First-principles data

compound & space group & system & method & remark & result & measured \\
\hline
triclinic tungsten thiotetrabromide (WSBr₄) & P-1, #2 & - & PBE & - & formation energy per atom -0.51 eV per atom & - \\
monoclinic cesium chromium trichloride (CsCrCl₃) & C2/c, #15 & - & PBE & - & formation energy per atom -1.46 eV per atom & - \\
tetragonal Ta₂Co & I4/mcm, #140 & - & r2SCAN & - & mass density 15.23 g cm⁻³; energy relative to competing phases -42 meV/atom; cohesive energy (E_coh) 7.06 eV per atom; density of states at the Fermi level 0.80 per eV per atom & - \\
cubic KCaBi & F-43m, #216 & - & HSEsol & - & total magnetic moment per atom 0.00 μB per atom & - \\
hexagonal La₃MgAlS₇ & P6₃, #173 & spin-paired calculation & HSE06 & - & formation energy per atom -2.08 eV per atom & - \\
monoclinic Rb₃CuCl₅ & C2/c, #15 & - & r2SCAN & - & formation energy per atom -1.72 eV per atom & - \\
monoclinic silver sodium nitrite (NaAg(NO₂)₂) & Cm, #8 & gap: HSE06, wavelength: 589, thickness: 500 & an independent-particle absorption spectrum (r²SCAN, shifted to HSE06's gap) & - & calculated blueshift of the optical absorption onset from the electronic band gap 0.03 eV; polarization-dependent absorption edge shift 0.02 eV; absorption coefficient at 589 nm 0.00 per μm; photovoltaic efficiency limit for an absorber thickness of 500 nm 1.3 %; refractive index at 589 nm 1.79; 589 nm birefringence 0.510 & - \\
orthorhombic RbNiO₂ & Pna2₁, #33 & - & r²SCAN+U & - & mass density 4.51 g cm⁻³; energy relative to competing phases 64 meV/atom & - \\
UTa2WC4 & P63/mmc & - & r2SCAN & the magnetic order is undecided & maximum local moment m_max 0.94 Bohr magnetons; μ_0M_s 0.00 T; magnitude of the spin polarization at the Fermi level 0.0 %; energy by which FM order is favored over the best competing order -1 meV per magnetic atom & - \\
Ge2SeS3 & Pc & - & HSE06 & - & calculated band gap 3.21 eV & - \\
tetragonal CsMoO₃ & P4mm, #99 & - & rev-vdW-DF2 & - & cell volume per atom 17.3 Å³/atom & - \\
ScAlO3 & C2/c & - & PBE & - & calculated minimum vertical gap between the valence and conduction bands 4.34 eV & - \\
AgMnCl3 & R32 & - & r²SCAN+rVV10 & - & largest altermagnetic splitting between spin-up and spin-down bands 0.13 eV; energy of the lowest non-altermagnetic order relative to the lowest altermagnetic order 3.0 meV per magnetic atom & - \\
VAuAl & P63/mmc & no spin & r2SCAN & - & cell volume per atom 15.1 Å³/atom & - \\
tetragonal LuCoSi & P4/nmm, #129 & - & r2SCAN & - & cell volume per atom 16.2 Å³/atom & - \\
tetragonal BaCaBe₄N₄ & I422, #97 & - & r²SCAN+rVV10 & - & mass density 3.69 g cm⁻³; energy relative to competing phases 61 meV/atom; cohesive energy (E_coh) 5.11 eV per atom & - \\
monoclinic Ag₃CoF₆ & P2₁/c, #14 & - & r²SCAN+U & - & total magnetic moment per atom 0.00 μB per atom & - \\
monoclinic KPdCrF₆ & C2, #5 & - & r²SCAN+U & - & formation energy per atom -2.53 eV per atom & - \\
tetragonal RhOCl₂ & P4₂/mcm, #132 & - & r²SCAN+rVV10 & - & cell volume per atom 19.0 Å³/atom & - \\
tetragonal SrCaMn₂Ge₂ & P4mm, #99 & - & r2SCAN & - & maximum local moment m_max 3.96 Bohr magnetons; μ_0M_s 0.00 T; energy by which FM order is favored over the best competing order -299 meV per magnetic atom & - \\
orthorhombic BaPdS₂ & Cmcm, #63 & - & r2SCAN & - & mass density 4.94 g cm⁻³; energy relative to competing phases 5 meV/atom; cohesive energy (E_coh) 4.45 eV per atom & - \\
tetragonal La₂Cu₂O₅ & I4₁/amd, #141 & - & r2SCAN & - & total magnetic moment per atom 0.00 μB per atom & - \\
triclinic Ta₇Te₂₄I₁₀ & P-1, #2 & - & r²SCAN+rVV10 & - & formation energy per atom -0.35 eV per atom & - \\
rhombohedral magnesium tellurite (MgTeO₃) & R-3, #148 & - & vdW-DF3-opt2 & - & calculated minimum vertical gap between the valence and conduction bands 3.52 eV & - \\
Sr3ZrAs2S2 & R-3m & - & HSE06 & - & cell volume per atom 26.1 Å³/atom & - \\
monoclinic ditellurium pentoxide (Te₂O₅) & P2₁, #4 & - & HSE06 & - & calculated minimum vertical gap between the valence and conduction bands 3.36 eV & - \\
tetragonal CsLi₂TaS₄ & I-42m, #121 & - & r²SCAN+rVV10 & - & formation energy per atom -1.37 eV per atom & - \\
orthorhombic RaBaTh₂O₆ & Pmn2₁, #31 & - & HSE06 & - & formation energy per atom -3.41 eV per atom & - \\
tetragonal LiSrCaFeN₂ & P4₂/m, #84 & - & r2SCAN & - & cell volume per atom 16.9 Å³/atom & - \\
orthorhombic LiBrO₄ & Cmcm, #63 & - & rev-vdW-DF2 & - & mass density 3.29 g cm⁻³ & - \\
Bi & I4/mcm & - & r²SCAN+rVV10 & - & calculated band gap 0.00 eV & Bi (phase not stated): band gap = 0.8 eV (monolayer, planar honeycomb bonded to SiC(0001), topologically nontrivial gap) \\
monoclinic calcium iodate (Ca(IO₃)₂) & C2/c, #15 & - & r2SCAN & - & cell volume per atom 16.4 Å³/atom & Ca(IO3)2 (P21/c): volume = 15.66 Å³/atom (diffraction) \\